Computed values

Measurements on Cd2GeO4 (Pnma) find a volume of 13.54 Å³/atom (diffraction). Within r²SCAN, Cd2GeO4 (R-3, No. 148) is found to have a volume per atom of 14.9 Å³/atom.

In experiments on LiPt7 (Fm-3m), the volume is 14.41 Å³/atom (diffraction). Within PBEsol, LiPt7 (Fm-3m, No. 225) is found to have a volume per atom of 14.6 Å³/atom.

Within derived from HSE06, and from the study of self-trapping (r²SCAN, with the carrier's self-interaction removed), with any spin-orbit correction, CaNb2O6 (Pnma) is found to have a calculated energy gap, corrected for any spin-orbit coupling, minus the depth of the self-trapped electron state below the CBM of 3.90 eV.

Ni2TiSi (Fm-3m, No. 225) was studied in r²SCAN, where its formation enthalpy equals -0.64 eV per atom.

Within r²SCAN+rVV10, Sr2Sc2(B2O5)(BO3)2 (P-1, No. 2) is found to have a net magnetization of 0.00 μB per atom.

Within r²SCAN, YPt2Zn3 (P6/mmm, No. 191) is found to have a formation enthalpy of -0.81 eV per atom.

The (10-10) surface of CsMo3S3 (P63/m) was studied in r²SCAN, where its r²SCAN ΔE_ads(H) equals 1.02 eV, its r²SCAN ΔE_ads(N) equals 1.72 eV and its r2SCAN adsorption energy of H relative to that of N equals -0.694 eV.

Within r²SCAN, BaPbSi2O6 (Cmcm) is found to have a bulk modulus K of 68 GPa.

LaHfSbO6 (0001) (P312, No. 149) (atoms: as cut, against: SiC) was studied in HSE06, as a correction to r²SCAN, where its ionisation energy calculated with HSE06 equals 3.30 eV and its HSE06 electron affinity equals -1.96 eV.

Within the study of a defect in DD-RSH-CAM (in r²SCAN's lattice), palladium replacing gallium (Pd_Ga) in zinc-blende GaAs (F-43m, No. 216) is found to have a donor ionisation energy EC − ED calculated with DD-RSH-CAM of 1.22 eV, a defect acceptor level above the VBM (DD-RSH-CAM) of 0.67 eV and a deepest defect level from the nearest band edge (DD-RSH-CAM) of 0.67 eV.

4Ha-TaSe2 was studied in r²SCAN+rVV10, where its formation enthalpy equals -0.94 eV per atom.

Within r²SCAN+rVV10, Cr2UO6 (P-31m, No. 162) is found to have a maximum on-site magnetic moment of 2.28 μ_B, a magnetization of 0.00 T and an energy change from FM to the most stable non-FM ordering of -52 meV per magnetic atom.

Within HSE06, CaZrP2 (R-3m) is found to have a calculated E_gap of 0.00 eV.

Zr6C3O2 (131) (C2/m, No. 12) was studied in r²SCAN, where its γ_surf equals 1.72 J/m².

The (201) surface of SrMg4Sn2 (P42/mnm) was studied in r²SCAN, where its γ_surf equals 0.71 J/m².

ordered GaTe0.25Se0.75 (Cm, No. 8) was studied in r²SCAN, where its volume per atom equals 27.4 Å³/atom.

Within r²SCAN, NdCu4Ag (F-43m) is found to have a theoretical density of 9.07 g/cm3, an E_hull (compound itself excluded from the hull) of -13 meV per atom and a density of states at the Fermi energy of 0.43 per eV per atom.

Ta2Te (P4/nmm, No. 129) was studied in r²SCAN+rVV10, where its layer exfoliation energy equals 32.1 meV/Å^2 and its exfoliation energy E_exf (dispersion term omitted) equals 9.96 meV/Å^2.

Measurements on PbO2 (β, P42/mnm) find an optical gap of 1.7 eV. Within HSE06, α-PbO2 (Pbcn) is found to have a calculated E_gap of 0.20 eV.

Within r²SCAN, KAuHg (Pnma, No. 62) is found to have a net magnetization of 0.00 μB per atom.

BaSiN2 (Cmce, No. 64) was studied in HSE06, where its formation enthalpy equals -1.23 eV per atom.

As measured, Sr2NiTeO6 (C2/m) has an optical gap of 3.71 eV (from a Tauc plot for direct transitions, at 298 K, by diffuse reflectance, on a powder) and a density of 6.15 g/cm³ (monoclinic distorted perovskite, X-ray density, X-ray diffraction). double perovskite Sr2NiTeO6 (C2/m, No. 12) was studied in HSE06, where its calculated minimum direct band gap equals 3.98 eV, its theoretical density equals 6.14 g/cm3 and its E_hull (compound itself excluded from the hull) equals -26 meV per atom.

Measurements on LiFeO2 (disordered rock salt, Fm-3m) find a bulk modulus of 152.8 GPa (300 K, synchrotron powder XRD). LiFeO2 (P41212) was studied in r²SCAN+U, where its bulk modulus K equals 85 GPa.

Within r²SCAN, TiMnGe (P-62m, No. 189) is found to have an elongation of the crystal's equilibrium form of 1, a Wulff shape flatness of 1.08, a surface energy weighted by Wulff facet area fractions of 1.77 J/m², an energy of formation for a particle 5 nanometres in size of -0.369 eV per atom and a sphericity of the equilibrium crystal shape of 0.95.